First-principles data

PET-OMat-S (machine-learned potential) run on SrLaAuGa (space group F-43m) finished: shear modulus (Hill average) = 18.52 GPa, Young's modulus (Hill average) = 49.24 GPa, elastic constant C11 = 64.47 GPa, elastic constant C12 = 40.10 GPa, elastic constant C44 = 24.51 GPa, Poisson's ratio (Hill average) = 0.330
GGA-PBEsol run on CsKTlTaSe4 (space group I222) finished: formation energy = -0.91 eV/atom
r²SCAN run on Ca4YScS6 (space group C2/m) finished: lowest optical phonon at the zone centre (negative if imaginary) = 130.9 cm⁻¹
GAM run on NaNdSe₂ (space group R-3m, rhombohedral) finished: net magnetic moment = 0.75 μB/atom
HISS run on MgCd₂Zn₂O₅ (space group R3m, rhombohedral) finished: calculated smallest direct gap = 2.619 eV, hole mass (harmonic mean over directions) = 1.013 m_e, shear modulus (Hill average) = 35.53 GPa, Young's modulus (Hill average) = 97.62 GPa, elastic constant C11 = 183.8 GPa, elastic constant C12 = 93.96 GPa
GGA-PBEsol run on Ti₃IrCuIn₃ (space group P-6, hexagonal) (remark: without LO-TO splitting) finished: highest zone-center phonon frequency = 264 cm-1
HSE run on ZnCdSn₂Sb₄ (space group I-4, tetragonal) finished: calculated band gap = 0.28 eV
PET-OMat-S (machine-learned potential) run on V₆RhNi (space group Pm-3, cubic) (remark: without LO-TO splitting) finished: highest zone-center phonon frequency = 342 cm-1
r²SCAN run on Sc2CuAl3 (space group R-3m) finished: phonon-limited resistivity at 300 K = 15.7 μΩ cm
DFT-LDA run on wurtzite beryllium sulfide (space group P6₃mc, hexagonal), at 8 gigapascals finished: volume = 13.0 Å³/atom
r²SCAN run on Pb₂Mg₂S₃Se (space group R-3m, rhombohedral) finished: mean electron effective mass = 0.38 m_e
MACE-MPA-0 (machine-learned potential) run on rock-salt cadmium sulfide (space group Fm-3m, cubic), biaxial ε∥ = +1%, (111) plane finished: volume = 21.1 Å³/atom; vs experiment: unstrained CdS (F-43m): volume 24.81 Å³/atom (diffraction)
PET-OMAD-S (machine-learned potential) run on AlN (space group F-43m) finished: volume = 10.5 Å³/atom; vs experiment: AlN (P63mc): volume 10.43 Å³/atom (diffraction)
MGGAC run on ZnHgIn2F10 (space group P-1) finished: hole mass (harmonic mean over directions) = 3.015 m_e
GGA-PBEsol run on Rb₄NaH₅ (space group R-3m, rhombohedral) finished: elastic constant C33 = 27.08 GPa, elastic constant C44 = 11.36 GPa, Poisson's ratio (Hill average) = 0.266, longitudinal speed of sound in a polycrystal = 2.992 km/s, transverse speed of sound in a polycrystal = 1.689 km/s, elastic Debye temperature = 195.7 K
r²SCAN+D3(BJ)-ATM run on Na2KPO4 (space group I-42m) finished: mean electronic relative permittivity = 2.298, long-wavelength refractive index (mean over directions) = 1.516, birefringence (extraordinary less ordinary index) = 0.012
GGA-PBEsol run on Sr₃LaFe₄C₄ (space group I4mm, tetragonal), in the Ca₃LaFe₄C₄ lattice finished: density of states within about 0.4 eV of the Fermi level = 0.831 states/eV per atom
PET-MAD-S 1.6 (machine-learned potential) run on MgTaIr₂ (space group Pmmm, orthorhombic) finished: bulk modulus = 158 GPa
MVS run on SrMn₂P₂ (space group P-3m1, trigonal) finished: calculated band gap = 0.00 eV
PET-OMAD-S (machine-learned potential) run on CaAgRhH₆ (space group F-43m, cubic) finished: formation energy = -0.36 eV/atom
PET-OMAD-S (machine-learned potential) run on GaAl₅P₃As₃ (space group P3m1, trigonal) (remark: without LO-TO splitting) finished: highest zone-center phonon frequency = 439 cm-1
PET-OMAD-S (machine-learned potential) run on SiGe8C (space group R3m) finished: elastic constant C44 = 38.95 GPa, Poisson's ratio (Hill average) = 0.264, Vickers hardness (empirical estimate) = 6.432 GPa, longitudinal speed of sound in a polycrystal = 5.097 km/s, transverse speed of sound in a polycrystal = 2.888 km/s, elastic Debye temperature = 351.1 K
GGA-PBEsol run on TiReSeTe₃ (space group P3m1, trigonal) (remark: doubtful) finished: largest spin moment on one atom = 0.057 μB
PET-OMAD-S (machine-learned potential) run on TiPdPb (space group F-43m, cubic) finished: formation energy = -0.33 eV/atom